Simulation summary

r2SCAN predicts that TaNb<sub>6</sub>Al in Pm-3, #200 has a cell volume per atom of 17.9 Å3/atom.
r2SCAN+D4 predicts that La2N in R-3m has a cell volume per atom of 26.2 Å3/atom.
r2SCAN gives CaPtSn in Pnma, #62 a cell volume per atom of 22.4 Å3/atom.
r2SCANh gives Ba2ZrS4 in Pnma (no spin) a cell volume per atom of 30.3 Å3/atom.
r2SCAN gives Sn4Cu9Nd in I4/mcm a cell volume per atom of 16.1 Å3/atom.
r2SCAN+rVV10 gives Ca<sub>3</sub>Zr<sub>2</sub>O<sub>7</sub> in Cmc2<sub>1</sub>, #36 a cell volume per atom of 13.4 Å3/atom.
r2SCAN gives Ta<sub>2</sub>ZnGa<sub>2</sub>Al<sub>3</sub> in P-4m2, #115 a cell volume per atom of 15.4 Å3/atom.
r2SCAN predicts that ZnWN2 in P63/mmc has a cell volume per atom of 9.8 Å3/atom.
r2SCAN gives mullite-type Al<sub>5</sub>O<sub>6</sub>(BO<sub>3</sub>) a cell volume per atom of 10.9 Å3/atom. Experimentally, it has a volume of 10.91 Å³/atom (diffraction).
HSE06+D3 predicts that ordered CdSe<sub>0.5</sub>S<sub>0.5</sub> in I-42d, #122 has a cell volume per atom of 26.0 Å3/atom.
r2SCAN+rVV10 gives SrNiSn<sub>2</sub> in Cmcm, #63 a cell volume per atom of 24.0 Å3/atom.
r2SCAN+rVV10 predicts that In2SeS in Pmn21 has a cell volume per atom of 25.1 Å3/atom.